Formula & Space group & Method & Shear modulus G [GPa] & Modulus of elasticity in tension [GPa] & Negative ratio of transverse to axial strain & D$_{calc}$ [g/cm^3] & Hydrostatic bulk modulus [GPa] & Universal elastic anisotropy (A$_{U}$) & expt. \\
\hline
Zr$_{2}$N & I4$_{1}$/amd & DFT (r2SCAN) & 92.2 & 234 & 0.27 & 6.62 & 168 & 0.16 & - \\
TaNbIr6 & P4/mmm & DFT (r2SCAN) & 228 & 560 & 0.23 & 20 & 346 & 0.24 & - \\
Ti3TaC2As2 & P3m1 & DFT (r2SCAN) & 108 & 274 & 0.26 & 7.67 & 191 & 0.79 & - \\
AlB2-type ZrB2 & P6/mmm & DFT (r2SCAN) & 238 & 538 & 0.13 & 6.07 & 243 & 0.15 & shear modulus = 231.7 GPa (single crystal, 300 K, rectangular parallelepiped resonance), Young's modulus = 500 GPa (298 K, common value for TiB2, ZrB2 and HfB2), Poisson's ratio = 0.14 (298 K), density = 6.2 g/cm³, bulk modulus = 218 GPa \\
Mg$_{3}$In$_{4}$Sn & C2/m & DFT (r2SCAN) & 10.6 & 29.5 & 0.40 & 5.68 & 46.8 & 0.96 & - \\
Zr$_{2}$Ti$_{3}$Al & P-62c & DFT (r2SCAN) & 54.1 & 139 & 0.28 & 5.13 & 105 & 0.25 & - \\
Nb$_{5}$Zn & P4/mmm & DFT (r2SCAN) & 39.7 & 110 & 0.39 & 8.47 & 168 & 0.83 & - \\
HfTiON$_{2}$ & I4mm & DFT (r2SCAN) & 45.5 & 125 & 0.38 & 5.73 & 169 & 3.3 & - \\